Crystal & Space group & System & Method & Remark & Result & experiment \\
\hline
Sr3RuC4 & C2/m & (010) surface, 7.5 Å film & GGA-PBEsol & doubtful: the gap is so narrow that the bands may be crossed or inverted & calculated Eg^dir 0.231 eV & - \\
CN & Pnnm & (010) surface, 10.6 Å film & DFT-LDA & doubtful: it includes the strain energy of another functional's geometry & γ_surf 2.30 J/m² & - \\
ZrSeTe & C2/m & sheet, 2 layers & rev-vdW-DF2 & - & work function φ 5.20 eV & - \\
SnPb2S3 & Pmmn & (001) slab, slab thickness = 11.8 Å & HSEsol & - & CBM depth below vacuum 3.15 eV & - \\
half-Heusler PtTiGe & F-43m & - & r²SCAN & - & lattice parameter along the a axis 5.950 Å & a = 5.935 Å (powder, diffraction) \\
In2TeSe & - & sheet & TM & - & calculated max. energy gap near EF 1.395 eV; calculated energy separation between the highest filled and lowest empty states 1.395 eV & - \\
In6Pd4Sr & I-42m & substitutional Zn on the Pd site, 1 out of 12 & r²SCAN & - & substitutional energy 0.93 eV & - \\
W2SrO6 & C2/m & - & HSE & - & calculated max. energy gap near EF 2.574 eV; calculated energy separation between the highest filled and lowest empty states 2.574 eV & - \\
PtPdRb2O4 & Amm2 & - & SevenNet-l3i5 (machine-learned potential) & - & cell volume per atom 23.0 Å^3/atom & - \\
MgLaZn2In & I-4m2 & neutral Mg-on-Zn antisite, 25-atom cell & DFT-LDA & - & density of states within about 0.4 eV of the Fermi energy 0.555 states/eV per atom & - \\
In2VZr3C2 & P3m1 & (11-20) slab, slab thickness = 8.1 Å & r²SCAN & - & γ_surf 1.96 J/m² & - \\
TaNb7AsP7 & P2 & neutral Nb vacancy (site 5 of 5), 32-atom cell, from the pure elements & PET-OMat-S (machine-learned potential) & - & energy of formation 3.85 eV & - \\
CrIr3 & Pm-3m & V substituting for Cr, 1 in 8 & HSE & doubtful: it includes the strain energy of another functional's geometry & substitutional energy -1.35 eV & - \\
Ba2SiO4 & P21/m & (010) surface, 5.7 Å film & HSE & - & CBM depth below vacuum 0.98 eV & - \\
Ga3In2PAs4 & Cm & neutral Ga vacancy (next to 2 As and 2 P), periodic cell with 30 atoms & r²SCAN & - & average outward displacement of the defect's nearest neighbors -0.178 Å; largest host-atom relaxation distance 0.519 Å & - \\
Al2CaO4 & P21/m & substitutional Sn on the Al site (site 1 of 2), 1 out of 8 & GGA-PBEsol & - & total magnetic moment per cell 0.969 μ_B; maximum spin magnetic moment on a single atom 0.162 μ_B & - \\
Zn2SrF6 & C2/m & neutral Zn vacancy, periodic cell with 36 atoms & r²SCAN+D3(BJ)-ATM & - & calculated max. energy gap near EF 5.519 eV; calculated energy separation between the highest filled and lowest empty states 0.000 eV & - \\
WTi2Cr2C5 & R-3m & substitutional Mo on the W site, 1 out of 4 & GGA-PBEsol & - & substitutional energy -0.10 eV & - \\
Sn11Si & C2 & - & GGA-PBEsol & - & cell volume per atom 28.3 Å^3/atom & - \\
ZnBeGe2N4 & I-4 & substitutional Ga on the Ge site (site 2 of 2), 1 out of 10 & HSE & - & calculated max. energy gap near EF 3.772 eV; calculated energy separation between the highest filled and lowest empty states 0.000 eV & - \\
Ga3Al5Co6 & Pm & - & r²SCAN+rVV10 & doubtful: it includes the strain energy of another functional's geometry & E_mix (ref. Co3Ga4 and Co3Al4, both R-3m) -10.63 meV atom⁻¹ & - \\
Zr3Hf3Sc2N8 & Fmmm & - & N12 & - & ΔHf -1.74 eV/atom & - \\
Hf2Ge & I4/mcm & In substituting for Ge, 1 in 8 & GGA-PBEsol & - & density of states within about 0.4 eV of the Fermi energy 0.522 states/eV per atom & - \\
Pd2OCl2 & I41/amd & - & r²SCAN & - & cell volume per atom 20.0 Å^3/atom & - \\
AlY3O6 & R-3 & neutral Al vacancy (site 1 of 2), 40-site supercell, all Δμ = 0 relative to the elemental phases & r²SCAN & - & energy of formation 13.65 eV & - \\
Cu7Ge & Fm-3m & - & HSE & doubtful & density of states within about 0.4 eV of the Fermi energy 0.228 states/eV per atom & - \\
MoHf4Ge3 & I4/mcm & (100) slab, slab thickness = 10.4 Å & GGA-PBEsol & - & work function φ 4.02 eV & - \\
Al2AsSb & P3m1 & - & r²SCAN & - & electron effective mass m* 0.22 mₑ & - \\
Cu2NbZr3 & P4/mmm & - & HSE & doubtful: the result may owe much to the strain of another method's geometry & density of states within about 0.4 eV of the Fermi energy 0.969 states/eV per atom & - \\
BaNiGa2 & Cmcm & - & TASK & - & density of states within about 0.2 eV of the Fermi energy 0.512 states/eV per atom & - \\
Pt10SeS7 & P1 & - & PET-MAD-S 1.6 (machine-learned potential) & - & cell volume per atom 17.1 Å^3/atom & - \\
tetragonal CeC2 & I4/mmm & - & r²SCAN & - & average Fermi velocity 1.828 10⁵ m/s & - \\